First-principles data

compound	space group	case	method	remark	highest zone-center phonon [cm⁻¹]	measured
ZrNi6Al	P4/mmm	at 16 GPa	r2SCAN meta-GGA	without LO-TO splitting	384	-
La2IrAg	P4/mmm, No. 123	-	r2SCAN meta-GGA	without LO-TO splitting	147	-
ordered InP0.6As0.2Sb0.2	Cm, No. 8	+1.5% (001) biaxial strain	DFT (PBEsol)	without LO-TO splitting	313	-
ordered RbNaS0.5Te0.5	P4mm, No. 99	-	DFT (PBEsol)	without LO-TO splitting	200	-
Tl2SnPbTe3	Cm	-	DFT (PBEsol)	without LO-TO splitting	138	-
Na3As-type Li3P	-	at a pressure of 12 GPa	DFT (PBEsol)	without LO-TO splitting	607	-
Ni2In3	P-3m1, No. 164	uniaxial strain ∥ [11-20]: -1.6%	r2SCAN meta-GGA	without LO-TO splitting	207	-
InGaB2As3Sb	Cm, No. 8	-	r2SCAN meta-GGA	without LO-TO splitting	603	-
orthorhombic WP2	-	-1% (100) biaxial strain	r2SCAN meta-GGA	without LO-TO splitting	560	unstrained WP2 (Cmc21): highest zone-centre phonon = 550 cm⁻¹ (single crystal, Raman scattering)
MgHfPtZn	F-43m, No. 216	-	optB86b-vdW	without LO-TO splitting	268	-
δ-Pd2Al3	P-3m1	+2% biaxial strain in the (11-20) plane	PET-OMat-S (machine-learned potential)	without LO-TO splitting	308	-
CaS3	Aea2	-2.25% biaxial strain in the (001) plane, other dimensions held	GAM	without LO-TO splitting	547	-
CaPdBi2O6	R3, No. 146	-	DFT (PBEsol)	without LO-TO splitting	625	-
Hg3TeS2	C2, No. 5	in the Cd3TeS2 lattice	PET-OMat-S (machine-learned potential)	without LO-TO splitting	308	-
Ta2AlC	R3m	-	r2SCAN meta-GGA	without LO-TO splitting	664	-
ordered Ge0.5Si2.5C	Pmm2, No. 25	uniaxial strain ∥ [100]: +1.2%	HISS	without LO-TO splitting	720	-